Q: What does SCAN give for Heusler LiNi2Sn?
A: The average volume per atom is 13 A^3/atom.
Experiment gives it a volume of 13.25 Å³/atom (diffraction).

Task: estimate the PBEsol result for BaMg2Sb2 (space group No. 164) ((0001) in-plane biaxial strain of +1.6%).
Answer: average volume per atom 32 A^3/atom
Measurements on unstrained BaMg2Sb2 (P-3m1) find a volume of 31.92 Å³/atom (diffraction).

Task: estimate the PW91 result for Nb (space group Im-3m) (-1% uniaxial strain along [110]).
Answer: DOS within ~0.2 eV of E_F 1.533 states/eV per atom and mean Fermi velocity ⟨v_F⟩ 5.553 10⁵ m/s

Task: estimate the PBEsol result for calcium magnesium nitride (space group No. 164) (remark: without LO-TO splitting).
Answer: highest optical phonon frequency at Γ 496 cm^-1